In2Al3As3Sb2 (Imm2) by PBEsol+SOC (remark: doubtful: the gap is so narrow that the bands may be crossed or inverted) => calculated Eg 0.13 eV
orthorhombic SnRh5 (Cmmm, #65) by GGA-PBEsol (remark: doubtful: it relaxed to a cell whose proportions differ from the given one's by over 8%) => volume 14.4 Å3/atom
tetragonal Ga4InRhY (P4/mmm, #123) by SevenNet-0 (machine-learned potential) => G_VRH 18.60 GPa, modulus of elasticity (Hill average) 51.76 GPa, elastic stiffness coefficient c11 107.4 GPa, elastic stiffness coefficient c12 56.50 GPa, elastic stiffness coefficient c13 66.94 GPa, elastic stiffness coefficient c33 124.2 GPa
Ca2AuP (Fm-3m) by WC => hole effective mass mh* harmonically averaged over directions 0.090 m_e
Ti2MoAl3 (Cmmm) by r²SCAN => E_form -0.39 eV per atom
tetragonal GaBiO2S (P4mm, #99) by MACE-MPA-0 (machine-learned potential) => volume 16.3 Å3/atom
orthorhombic tridymite (SiO2) (C2221, #20), biaxially strained by +0.5% in the (001) plane by Tersoff (force field) => elastic strain energy 0.350 meV/atom, direction-averaged in-plane stress σip (positive for tension) 0.718 GPa
half-Heusler AlLiSi by PET-OMAD-S (machine-learned potential) => K0 67 GPa
InAl2GaBAs5 (Cm), +3% biaxial strain in the (001) plane by HSE => lowest ω_opt(Γ) (< 0 if imaginary) 60.52 cm-1
Ag2Te (P63/mmc) by DFT-LDA => volume 23.2 Å3/atom; vs expt.: Ag2Te (P21/c): volume = 22.58 Å³/atom (295 K, diffraction)
tetragonal Pd2HfLa (P4/mmm, #123) by MACE-MPA-0 (machine-learned potential) => K0 76 GPa
stannite-type ZnCu2GeSe4, uniaxially strained by -3.6% along [100] by DFT-LDA => elastic strain energy 4.393 meV/atom, stress along the uniaxial loading direction (positive for tension) -1.800 GPa